Calculated properties

We ran DFT-PBE on I₄Tl₂Zn (#4) and found that its theoretical E_gap is 2.94 eV. When zinc-blende GaP (F-43m) is calculated with GW (G0W0 from PBE), the theoretical minimum direct band gap is 2.701 eV. Experimentally, GaP (F-43m) has a smallest direct gap of 2.74 eV. When Hf2N (P42/mnm) (+1.2% biaxial strain in the (001) plane) is calculated with DFT-PBEsol, the lattice strain perpendicular to the (001) planes is -0.591 %. We ran DFT-PBE on InNa (#166) (remark: doubtful) and found that its ΔE (vs. C2/m phase) is 27.23 meV atom⁻¹. When tetragonal tungsten silicide (#139) (-3.6% strain applied along the [001] axis) is calculated with PET-MAD-S 1.6 (machine-learned potential) (remark: without LO-TO splitting), the highest-frequency Γ mode without LO–TO splitting is 496 cm^-1. In the lab, WSi2 (I4/mmm) shows a highest zone-centre phonon of 450 cm⁻¹ (film, Raman scattering). When HfZrSi2 (Cmmm) is calculated with DFT-PBEsol, the density of electronic states g(E) within roughly 0.2 eV on either side of the Fermi level is 0.473 states/eV per atom. We ran GFN1-xTB (tight binding) on ordered Sn₀.₂₅Ge₀.₃₇₅Si₀.₃₇₅ (#6) (+2.4% biaxial strain in (001), no Poisson relaxation) and found that its strain energy is 12.54 meV atom⁻¹ and its mean biaxial stress (tension positive) is 3.059 GPa. We ran DFT-PBEsol on Co₂Fe₂Ni₃Pd (#25) (+1.5% shear, axes [100] and [010]) and found that its density of electronic states g(E) within roughly 0.2 eV on either side of the Fermi level is 0.755 states/eV per atom, its spin polarisation near the Fermi level is -57.28 %, its maximum atom-resolved spin moment is 2.911 μB, its strain energy is 1.187 meV atom⁻¹ and its τ is 2.232 GPa. When stannite Cu2CdSiTe4 (I-42m) is calculated with DFT-PBE, the theoretical E_gap is 0.43 eV. We ran rSCAN on Ba₂O₆SnTi (#123) (remark: doubtful: it includes the strain energy of another functional's geometry) and found that its E_form is -2.94 eV atom⁻¹. We ran DFT-PBEsol on fct CoPt (FM) and found that its density of electronic states g(E) within roughly 0.4 eV on either side of the Fermi level is 1.173 states/eV per atom, its spin polarisation near the Fermi level is -55.04 % and its maximum atom-resolved spin moment is 1.842 μB. As measured, CoPt (P4/mmm) has an ordered moment of 1.7 μB (for Co, on a powder). We ran PBE+D3(BJ) on ordered GeS₁.₅Se₀.₅ (#156) and found that its E_form is -0.28 eV atom⁻¹. We ran vdW-DF-cx on a freestanding sheet of ordered MoS₀.₅Se₁.₅ (-1.5% uniaxial strain along the shortest lattice vector) and found that its theoretical minimum direct band gap is 1.611 eV. We ran PET-OMat-S (machine-learned potential) on Hf4NbN5 (I4/mmm) (+4.5% biaxial strain in the (001) plane) and found that its strain energy is 73.39 meV atom⁻¹ and its mean biaxial stress (tension positive) is 20.56 GPa. When ordered Ge₁.₅Si₁.₅N₄ (#5) is calculated with DFT-PBE, the effective mass of electrons is 0.39 mₑ. We ran DFT-PBE on ordered CdSe₀.₂₅Te₀.₇₅ (#156) and found that its mean atomic volume is 34.6 A^3/atom.